Calculated properties

monoclinic Ba6SbB3S12 (P21/c, No. 14) by LAK => volume 27.0 Å³/atom; vs lab value: volume = 25.59 Å³/atom (293 K, diffraction)
PrAlO3 (R-3c) by HSE06+D3 => volume 10.4 Å³/atom; vs lab value: volume = 10.78 Å³/atom (diffraction)
cubic LaH2 by PBE0 => volume 15.1 Å³/atom; vs lab value: volume = 15.17 Å³/atom (diffraction)
tetragonal Ga3Co (P42/mnm, No. 136) by revPBE => volume 16.2 Å³/atom; vs lab value: volume = 15.33 Å³/atom (diffraction)
Cd4As2Br3 (Pa-3) by HSE06 => volume 29.6 Å³/atom; vs lab value: volume = 27.95 Å³/atom (150 K, diffraction)
perovskite TiYO3 by PBE0 => volume 11.5 Å³/atom; vs lab value: volume = 11.47 Å³/atom (127 K, diffraction)
NaCl-type CaTe by HSE06 => volume 32.4 Å³/atom; vs lab value: volume = 31.93 Å³/atom (diffraction)
Pb5Ge3O11 (P3) by PBE => volume 18.2 Å³/atom; vs lab value: volume = 16.76 Å³/atom (diffraction)